DFT results

According to HSE, CoRh₂Fe (No. 119) has a magnetic moment of 1.7 μB per atom. At the mBEEF level, Sc substituting for Ta in Ta2Nb2Mn (I4/mmm) (1 in 10) (remark: doubtful: it includes the strain energy of another functional's geometry) shows an energy of substitution of 0.9 eV. At the r²SCAN level, Cu substituting for Zn (site 5 of 6) in Zn8SeTe7 (Pmm2) (1 in 16) shows an energy of substitution of 1.3 eV. At the rev-vdW-DF2 level, NbS₂H (No. 160) shows a conduction-band effective mass of 0.70 m_0. At the LAK level, Ti-site Bi (Bi_Ti) in magnesium fluorotitanate (MgTiF₆) (No. 163) (1 out of 6) shows a total spin moment per cell of 1 μ_B and a max. atomic spin moment ms of 0.193 μ_B. At the r2SCAN+rVV10 level, ordered Zr₀.₅Ti₀.₅O₂ (No. 109) shows a ΔEf of -3.5 eV per atom. In the lab, ZrTiO4 (orthorhombic alpha-PbO2 type, disordered, Pbcn) shows a formation enthalpy of -2015 kJ/mol (powder, 298 K, oxide-melt solution calorimetry with tabulated oxide enthalpies). According to r²SCAN, a (001) slab of AgPd₆Fe₂ (~8 Å thick, indexed on the ordered crystal's axes, outermost Fe replaced by Ni) has an electronic density of states near the Fermi level (within about 0.2 eV) of 0.687 states/eV per atom, a spin polarisation of the electronic states near the Fermi level of -49.34 % and a max. atomic spin moment ms of 1.327 μ_B. According to HISS, Pt-site Pd (Pd_Pt) (next to 10 Pt and 2 Sc) in Pt₇Sc (No. 225) (1 out of 28) has an electronic density of states near the Fermi level (within about 0.4 eV) of 0.673 states/eV per atom. At the DD-r2SCANH level, Cd substituting for Al in AlSnO3 (P-31m) (1 in 6) shows a theoretical max. energy gap near EF of 3.028 eV, a theoretical energy gap between occupied and unoccupied states of 0.000 eV, a total spin moment per cell of 1 μ_B and a max. atomic spin moment ms of 0.124 μ_B. According to SevenNet-l3i5 (machine-learned potential), Cd2Zn3S5 (Cm) has an average volume per atom of 22 A^3/atom. At the LAK level, Mg-site Ir (Ir_Mg) in chalcopyrite magnesium silicon arsenide (No. 122) (1 out of 10) shows a theoretical max. energy gap near EF of 0.733 eV and a theoretical energy gap between occupied and unoccupied states of 0.000 eV. In the lab, undoped MgSiAs2 (I-42d) shows a band gap of 1.83 eV. At the r2SCAN+SOC level, As-site S (S_As) in ordered AlP₀.₅As₀.₅ (No. 187) (1 out of 9) (remark: doubtful: it includes the strain energy of another functional's geometry) shows an energy of substitution of -1.5 eV. According to r²SCAN, SnAuMg₂ (110) (No. 123) (9.2 Å thin film) has a vacuum work function of 3.7 eV. According to r²SCAN, Se-site I (I_Se) (site 2 of 3) in Sn₄MgSe₅ (No. 12) (1 out of 15) (remark: doubtful: the cells may differ in a second way, such as a distortion that only some of them made, so their differences needn't come from the stated change) has an energy of substitution of 0.8 eV. According to r²SCAN, a neutral Ru antisite on the Ir site (Ru_Ir) (site 2 of 2) in Ir₃RuO₈ (No. 71) (relative to the pure elements, supercell of 24 atoms) has an E_form of -0.9 eV. According to HSE, Cu-site Zn (Zn_Cu) in CuCa₄ (No. 9) (1 out of 6) has an electronic density of states near the Fermi level (within about 0.4 eV) of 0.750 states/eV per atom. According to r²SCAN, a (001) film of Cu3V2O8 (about 12 Å thick, with S for the outermost O) (remark: doubtful) has a vacuum work function of 6.0 eV. According to r²SCAN, a neutral N vacancy (site 3 of 8) in InGa6AlN8 (P3m1) (48-atom cell, from the pure elements) has an E_form of 4.1 eV. At the vdW-DF-C09 level, Ta₂Ti₃C₄ (No. 12) (remark: doubtful: it includes the strain energy of another functional's geometry) shows a ΔEf of -0.9 eV per atom. According to r2SCAN+rVV10, the (10-10) surface of Zr2Fe3Si (P63/mmc) (12.8 Å film) has an electronic density of states near the Fermi level (within about 0.2 eV) of 0.564 states/eV per atom, a spin polarisation of the electronic states near the Fermi level of -7.08 % and a max. atomic spin moment ms of 2.966 μ_B. At the HSE level, Al₃ZnTi₂ (No. 65) shows an electronic density of states near the Fermi level (within about 0.2 eV) of 0.329 states/eV per atom. According to HISS, Nb-site Pd (Pd_Nb) in A15 niobium-three-tin (1 out of 24) has an electronic density of states near the Fermi level (within about 0.4 eV) of 0.680 states/eV per atom. According to r²SCAN, RhV₄ (No. 12) has an electronic density of states near the Fermi level (within about 0.2 eV) of 0.784 states/eV per atom. At the r²SCAN level, a neutral interstitial Kr atom (Krᵢ) in IrRuSrO₆ (No. 149) (relative to the pure elements, supercell of 27 atoms) (remark: doubtful) shows an E_form of 4.4 eV. At the HSE level, GaZn₂AgS₄ (100) (No. 121) (5.5 Å thin film) shows a mean nearest-neighbor separation of 2.248 Å, a slab thickness between the outermost nuclei of 5.602 Å and a shortest interatomic distance d_min of 2.190 Å. According to MVS, Al₂FeMn₃B₄ (No. 8) has a magnetic moment of 0.7 μB per atom. At the HSE level, O-site N (N_O) (2-fold site) in TiBi₂SrO₆ (No. 146) (with 8.33% nitrogen) shows a theoretical max. energy gap near EF of 2.840 eV and a theoretical energy gap between occupied and unoccupied states of 0.000 eV. According to DD-r2SCANH, Bi₂Sr₃BaS (No. 107) has a theoretical energy band gap of 1.4 eV. According to WC, the (001) surface of rock-salt YSe (Fm-3m) (14.2 Å film) has a surface energy per unit area of 0.5 J/m^2. At the SevenNet-l3i5 (machine-learned potential) level, TiWHf₂O₈ (010) (No. 71) (10.0 Å thin film) shows a surface energy per unit area of 0.8 J/m^2. According to GGA-PBEsol, SrLa3Zn2 (P4/mmm) has a ΔEf of -0.1 eV per atom. According to SevenNet-0 (machine-learned potential), ZnCoRuTa (110) (No. 216) (8.5 Å thin film) has a surface energy per unit area of 1.7 J/m^2.